Calculated properties

| formula | symmetry | case | method | remark | V/N [Å³/atom] | observed |
|---|---|---|---|---|---|---|
| zinc aluminate spinel | Fd-3m | +1.5% biaxial strain parallel to (001) | revPBE | - | 10 | unstrained ZnAl2O4 (Fd-3m): volume = 9.44 Å³/atom (diffraction) |
| HfZr2GeO8 | I-4 | - | PBEsol | - | 11 | - |
| NaCrSe2 | R-3m | - | PBE | - | 21 | volume = 20.50 Å³/atom (300 K, diffraction) |
| TiSiC2 | P3m1 | +1% biaxial strain in the (0001) plane | PBE | - | 12 | - |
| In3Se2S | Cm | - | PET-OMAD-S+D3(BJ) (machine-learned potential) | - | 26 | - |
| Fe2AlO4 spinel | Fd-3m | +0.75% biaxial strain in the (111) plane | CHGNet 0.3.0 (machine-learned potential) | doubtful: the cells may differ in a second way, such as a distortion that only some of them made, so their differences needn't come from the stated change | 11 | - |
| BiSb3Te6 | R3m | - | PBE+D3(BJ) | - | 32 | - |
| HgZn4S5 | R3m | - | PBEsol | - | 20 | - |
| Tl3Al | P-6m2 | under an applied pressure of 0.5 GPa | PW91 | - | 28 | - |
| In2PAs | P-4m2 | - | revTPSS | - | 27 | - |
| Ba2AuGaH8 | P4mm | - | PBE+D3(BJ) | - | 13 | - |
| zinc-blende ZnS | F-43m | +1.5% biaxial strain in the (110) plane | PBEsol | - | 20 | unstrained ZnS (F-43m): volume = 19.84 Å³/atom (diffraction) |
| cadmium germanium arsenide | Fdd2 | - | PET-OMAD-S (machine-learned potential) | - | 25 | - |
| VTi3Si8 | Pmm2 | - | PBEsol | - | 14 | - |
| AuCuGa2O4 | P-6m2 | - | r2SCAN | - | 12 | - |
| alpha-GaHO2 | Pnma | - | PBE | - | 9 | volume = 8.21 Å³/atom (303 K, diffraction) |
| HfSnO4 | P21212 | - | PBEsol | - | 12 | - |
| Cu2In5 | I4/mmm | under an applied pressure of 8 GPa | MACE-MPA-0 (machine-learned potential) | - | 19 | - |
| Sr2NbTiO6 | P4/mmm | - | PBE | - | 13 | - |
| Mo6PtAl | P-4m2 | uniaxially strained by +1.5% along [100] | SevenNet-0 (machine-learned potential) | - | 16 | - |
| PbGeSi4N8 | I-4 | - | PET-OMat-S (machine-learned potential) | - | 11 | - |
| CdZnO2 | P-4m2 | - | MACE-MPA-0 (machine-learned potential) | - | 15 | - |
| YScN2 | P-4m2 | - | PBEsol | - | 16 | - |
| Hg4S2SeTe | R3m | - | PBEsol | - | 29 | - |
| CdZn5Se3Te3 | P3m1 | - | PBEsol | - | 26 | - |
| InB5As6 | Cm | - | PBEsol | - | 16 | - |
| A-type yttrium oxide | - | - | PBEsol | - | 13 | Y2O3 (Ia-3): volume = 14.87 Å³/atom (diffraction) |
| RbCa2Nb3O10 | P4/mmm | - | MACE-MPA-0 (machine-learned potential) | - | 15 | volume = 13.88 Å³/atom (298 K, diffraction) |
| AlB5N3P3 | Cm | -1.6% biaxial strain parallel to (001) | PBE+D3(BJ) | - | 12 | - |
| MgHg3Zn2S6 | P3m1 | - | PBE | - | 24 | - |
| MoRu2Al | Fm-3m | under an applied pressure of 6 GPa | revPBE | - | 14 | - |
| scandium aluminate | R3c | under an applied pressure of 2.5 GPa | PBEsol | - | 10 | ScAlO3 (Pnma) at ambient pressure: volume = 9.30 Å³/atom (293 K, diffraction) |